Formula & Symmetry & System & Theory & Remark & Result & experimental value \\
\hline
β-lutetium disilicate & - & at a pressure of 3 GPa & HSE06 & - & calculated minimum vertical band gap 6.578 eV; hole conductivity effective mass (directional harmonic mean) 2.444 mₑ & Lu2Si2O7 (C2/m) at ambient pressure: optical gap 7.15 eV (10 K, exciton peak in synchrotron VUV luminescence excitation) \\
CH$_3$SiNO & Pnma & biaxial ε$_∥$ = -1%, (001) plane & HSE06+D3 & - & calculated minimum vertical band gap 7.211 eV; E(ε) − E(0) 0.251 meV/atom; average in-plane stress (tensile positive) -0.117 GPa & - \\
ordered InSe$_{0.5}$S$_{0.5}$ & P-6m2 & - & B3LYP & - & calculated minimum vertical band gap 1.603 eV & - \\
CaCd$_2$AsSb & P3m1 & lattice parameters set to CaMg$_2$AsSb values & PBEsol & doubtful: the gap is so narrow that the bands may be crossed or inverted & calculated minimum vertical band gap 0.055 eV & - \\
Pb3GeS2Se2 & Cmmm & - & HSE12 & - & calculated minimum vertical band gap 0.648 eV; optical transition energy (median) 3.128 eV & - \\
GeSi7 & Cm & -1.6% biaxial strain in the (010) plane & GFN1-xTB (tight binding) & - & calculated minimum vertical band gap 0.647 eV & - \\
MgV$_2$S$_4$ & Pnnm & - & PBEsol & - & calculated minimum vertical band gap 0.744 eV & - \\
Y$_3$GaO$_6$ & Cmc2$_1$ & biaxial ε$_∥$ = +2%, (001) plane & HSEsol & - & calculated minimum vertical band gap 5.193 eV & unstrained Y3GaO6 (Cmc21): band gap 5.49 eV (powder, UV-visible absorption) \\
Hf2Zr2Se7Te & Cm & -1% uniaxial strain along [001] & HSE06+D3(BJ) & - & calculated minimum vertical band gap 0.404 eV & - \\
Ta$_2$MoO$_8$ & Cmm2 & at a pressure of 10 GPa & HSE06@PBE & - & calculated minimum vertical band gap 3.358 eV & - \\
Ca$_6$W$_2$N$_6$O & R-3 & at a pressure of 3 GPa & DD-r2SCANH & - & calculated minimum vertical band gap 2.814 eV; optical transition energy (median) 6.816 eV & - \\
MgAl$_2$GeO$_6$ & R3 & - & r2SCANh & - & calculated minimum vertical band gap 6.382 eV & - \\
Ti$_3$Pt$_2$NiSi$_3$ & P3m1 & +2% [11-20] uniaxial strain, lateral dimensions fixed & LDA & - & calculated minimum vertical band gap 1.237 eV & - \\
Cd3HgS4 & Pmm2 & - & r2SCAN & - & calculated minimum vertical band gap 1.016 eV & - \\
InGaAl4Sb4P2 & Cm & - & revM11 & - & calculated minimum vertical band gap 5.544 eV & - \\
weberite-type La$_3$NbO$_7$ & Pnma & +2.4% biaxial strain parallel to (100), zero out-of-plane strain & GW (G₀W₀@r2SCAN) & - & calculated minimum vertical band gap 4.794 eV & - \\
RhSbS & Pmn2$_1$ & +1.5% [100] uniaxial strain & r2SCAN & - & calculated minimum vertical band gap 1.063 eV & - \\
wurtzite gallium(III) phosphide & P6$_3$mc & - & SCAN+rVV10 & - & calculated minimum vertical band gap 1.620 eV & GaP (P63mc): band gap 2.19 eV (nanostructure, film, 10 K, photoluminescence excitation) \\
HgZn$_4$S$_2$Se$_3$ & R3m & biaxial ε$_∥$ = -1.6%, (10-10) plane & HSE06 & - & calculated minimum vertical band gap 1.865 eV; E(ε) − E(0) 4.339 meV/atom; average in-plane stress (tensile positive) -1.808 GPa & - \\
Li$_2$Ba$_7$Pb$_2$P$_{12}$O$_{40}$ & P-1 & - & HSE06 & - & calculated minimum vertical band gap 6.103 eV & - \\
C$_2$H$_6$Hg & P2$_1$/c & lattice parameters set to C$_2$H$_6$Zn values & DD-RSH-CAM & - & calculated minimum vertical band gap 6.611 eV & - \\
Pb$_2$ZrSnO$_6$ & Pmm2 & - & r2SCAN+rVV10 & - & calculated minimum vertical band gap 3.212 eV & - \\
monosilane (SiH$_4$) & I-43m & -2.4% biaxial strain parallel to (111), zero out-of-plane strain & HSE06+D3 & - & calculated minimum vertical band gap 8.246 eV & - \\
Cu$_2$SnTe$_3$ & Imm2 & at a pressure of 2 GPa & HSE06 & doubtful & calculated minimum vertical band gap 0.375 eV & - \\